Calculated properties

NaHf2ZrN4 in R3m was studied in r2SCAN+rVV10, where its energy of formation equals -1.75 eV per atom. Within DFT-HSE06, Na2CdCl4 in Pbam is found to have a theoretical least direct gap of 5.18 eV. Within r2SCAN+rVV10, the (001) surface of La2ThSi2 in P4/mbm is found to have a surface energy of 1.31 J/m². The (105) surface of TlNi2S2 in I4/mmm (no spin) was studied in DFT-PBE, where its surface energy equals 0.24 J/m². tungsten monophosphide (WP) in P-6m2 was studied in DFT-PBEsol, where its volume equals 14.2 Å³ per atom. Measurements on WP (Pnma) find a volume of 14.39 Å³/atom (diffraction). InTiSeBr5 in Pc was studied in r2SCAN+rVV10, where its energy of formation equals -1.14 eV per atom. Y2Al5C5 in R3m was studied in DFT-r2SCAN, where its density equals 4.07 g/cm³, its energy above competing phases equals 29 meV/atom, its cohesive energy equals 5.77 eV/atom and its states at Fermi level equals 0.14 per eV per atom. yttrium monoaluminate perovskite was studied in r2SCAN+rVV10, where its hole self-trapping energy equals 0.49 eV and its depth of the self-trapped hole's level equals 1.72 eV.